Simulation summary

cubic ZnS
functional: BLYP
remark: without LO-TO splitting
highest phonon wavenumber at q = 0 (without LO–TO splitting): 241 cm^-1
experimental value: highest zone-centre phonon 278 cm⁻¹ (at 16 K, by Raman scattering)

NaCl-type KBr
functional: RPBE
remark: without LO-TO splitting
highest phonon wavenumber at q = 0 (without LO–TO splitting): 83 cm^-1
experimental value: KBr (Fm-3m): highest zone-centre phonon 115 cm⁻¹ (film, far-infrared transmission)

ilmenite-type TiNiO3
functional: RPBE
remark: without LO-TO splitting
highest phonon wavenumber at q = 0 (without LO–TO splitting): 638 cm^-1
experimental value: highest zone-centre phonon 705 cm⁻¹ (powder, Raman spectroscopy)

γ-CuBr in F-43m
functional: AM05
remark: without LO-TO splitting
highest phonon wavenumber at q = 0 (without LO–TO splitting): 135 cm^-1
experimental value: highest zone-centre phonon 135 cm⁻¹ (77 K, inelastic neutron scattering)

AlSb
functional: AM05
remark: without LO-TO splitting
highest phonon wavenumber at q = 0 (without LO–TO splitting): 310 cm^-1
experimental value: highest zone-centre phonon 319 cm⁻¹ (infrared reststrahlen reflectivity)

1T-PtS2 in P-3m1
functional: DFT-PBE
remark: it relaxed far from the starting structure; without LO-TO splitting
highest phonon wavenumber at q = 0 (without LO–TO splitting): 324 cm^-1
experimental value: PtS2 (P-3m1): highest zone-centre phonon 343 cm⁻¹ (film, Raman)

B1 NaI
functional: r2SCAN+D4
remark: without LO-TO splitting
highest phonon wavenumber at q = 0 (without LO–TO splitting): 120 cm^-1
experimental value: NaI (Fm-3m): highest zone-centre phonon 115 cm⁻¹ (film, far-infrared transmission)

olivine NiLiPO4
functional: PBE0
remark: without LO-TO splitting
highest phonon wavenumber at q = 0 (without LO–TO splitting): 1160 cm^-1

tetragonal Pd2EuSi2 in I4/mmm
functional: r2SCAN0
remark: without LO-TO splitting
highest phonon wavenumber at q = 0 (without LO–TO splitting): 363 cm^-1
experimental value: highest zone-centre phonon 339 cm⁻¹ (tetragonal ThCr2Si2-type, single crystal, 300 K, Raman scattering)

K2NiF4-type TiSr2O4
functional: DFT (LDA)
remark: without LO-TO splitting
highest phonon wavenumber at q = 0 (without LO–TO splitting): 575 cm^-1
experimental value: highest zone-centre phonon 578 cm⁻¹ (powder, Raman)

zinc-blende BAs
functional: DFT-r2SCAN
remark: without LO-TO splitting
highest phonon wavenumber at q = 0 (without LO–TO splitting): 698 cm^-1
experimental value: highest zone-centre phonon 697.7 cm⁻¹ (zinc blende, single crystal, Raman spectroscopy)

rock-salt SnTe
functional: r2SCAN+D4
remark: negative for an imaginary frequency, so the structure is unstable in this method; without LO-TO splitting
highest phonon wavenumber at q = 0 (without LO–TO splitting): -38 cm^-1
experimental value: zone-centre TO phonon 25.8 cm⁻¹ (rock salt, 4 K)

K3YF6 in P21/c
functional: revPBE
remark: without LO-TO splitting
highest phonon wavenumber at q = 0 (without LO–TO splitting): 428 cm^-1

kyawthuite (BiSbO4)
functional: MS2
remark: without LO-TO splitting
highest phonon wavenumber at q = 0 (without LO–TO splitting): 750 cm^-1
experimental value: highest zone-centre phonon 783 cm⁻¹ (powder, Raman)

cubic PbF2
functional: SCAN
remark: without LO-TO splitting
highest phonon wavenumber at q = 0 (without LO–TO splitting): 254 cm^-1
experimental value: highest zone-centre phonon 257 cm⁻¹ (300 K, Raman scattering)

Li2GeO3 in Cmc21
functional: vdW-DF3-opt2
remark: without LO-TO splitting
highest phonon wavenumber at q = 0 (without LO–TO splitting): 782 cm^-1

Ag2MoO4 in Fd-3m
functional: vdW-DF-cx
remark: without LO-TO splitting
highest phonon wavenumber at q = 0 (without LO–TO splitting): 833 cm^-1
experimental value: highest zone-centre phonon 873 cm⁻¹ (powder, micro-Raman)

monoclinic MnCoNiLi3O6 in C2
functional: r2SCAN+U, harmonic
remark: without LO-TO splitting
highest phonon wavenumber at q = 0 (without LO–TO splitting): 610 cm^-1

monoclinic MnBiO3 in C2/c
functional: SCAN
remark: without LO-TO splitting
highest phonon wavenumber at q = 0 (without LO–TO splitting): 586 cm^-1
experimental value: highest zone-centre phonon 628 cm⁻¹ (monoclinic distorted perovskite, single crystal, 10 K, infrared reflectivity)

epsilon-FeSi in P2_13
functional: DFT-PBEsol
remark: without LO-TO splitting
highest phonon wavenumber at q = 0 (without LO–TO splitting): 479 cm^-1
experimental value: highest zone-centre phonon 436 cm⁻¹ (cubic B20, Raman scattering)

zinc-blende AlP
functional: r2SCAN+D4
remark: without LO-TO splitting
highest phonon wavenumber at q = 0 (without LO–TO splitting): 444 cm^-1
experimental value: zone-centre TO phonon 54.5 meV, or 440 cm⁻¹ (zincblende)

K2SO4 in Pnma
functional: BEEF-vdW
remark: without LO-TO splitting
highest phonon wavenumber at q = 0 (without LO–TO splitting): 1115 cm^-1
experimental value: highest zone-centre phonon 1146 cm⁻¹ (powder, Raman)

cubic InTe in Fm-3m
functional: HSEsol
remark: without LO-TO splitting
highest phonon wavenumber at q = 0 (without LO–TO splitting): 86 cm^-1

2H-SnS2 in P-3m1
functional: PET-MAD, harmonic, on a structure that the potential relaxed and DFT didn't
remark: without LO-TO splitting
highest phonon wavenumber at q = 0 (without LO–TO splitting): 356 cm^-1
experimental value: highest zone-centre phonon 339 cm⁻¹ (single crystal, room-temperature far-infrared reflectivity)

InP
functional: BLYP
remark: without LO-TO splitting
highest phonon wavenumber at q = 0 (without LO–TO splitting): 267 cm^-1
experimental value: highest zone-centre phonon 304 cm⁻¹ (at room temperature, by Raman scattering, on a single crystal)

CaO
functional: HSEsol
remark: without LO-TO splitting
highest phonon wavenumber at q = 0 (without LO–TO splitting): 291 cm^-1
experimental value: highest zone-centre phonon 311 cm⁻¹

rhombohedral Bi2Te3 in R-3m
functional: SCAN
remark: without LO-TO splitting
highest phonon wavenumber at q = 0 (without LO–TO splitting): 140 cm^-1
experimental value: highest zone-centre phonon 138.7 cm⁻¹ (rhombohedral tetradymite-type, single crystal, 15 K, polarized Raman)

tetragonal Na3PS4 in P-421c
functional: optB86b-vdW
remark: without LO-TO splitting
highest phonon wavenumber at q = 0 (without LO–TO splitting): 537 cm^-1
experimental value: highest zone-centre phonon 570 cm⁻¹ (powder, 100 K, Raman)

ZnO
functional: AM05
remark: without LO-TO splitting
highest phonon wavenumber at q = 0 (without LO–TO splitting): 528 cm^-1
experimental value: highest zone-centre phonon 551.7 cm⁻¹ (single crystal, 10 K, inelastic neutron scattering)

CsCl-type TlBr in Pm-3m
functional: DFT-PBEsol
remark: without LO-TO splitting
highest phonon wavenumber at q = 0 (without LO–TO splitting): 38 cm^-1
experimental value: zone-centre TO phonon 43 cm⁻¹ (infrared reflectivity oscillator fit)

ZnMn2O4 in I41/amd
functional: DFT (LDA)
remark: without LO-TO splitting
highest phonon wavenumber at q = 0 (without LO–TO splitting): 700 cm^-1
experimental value: highest zone-centre phonon 679 cm⁻¹ (tetragonal spinel, ceramic, 300 K, micro-Raman scattering)

cubic ZrBaO3 in Pm-3m
functional: vdW-DF-cx
remark: without LO-TO splitting
highest phonon wavenumber at q = 0 (without LO–TO splitting): 511 cm^-1
experimental value: highest zone-centre phonon 516 cm⁻¹ (cubic perovskite, single crystal, infrared reflectivity with Kramers-Kronig analysis)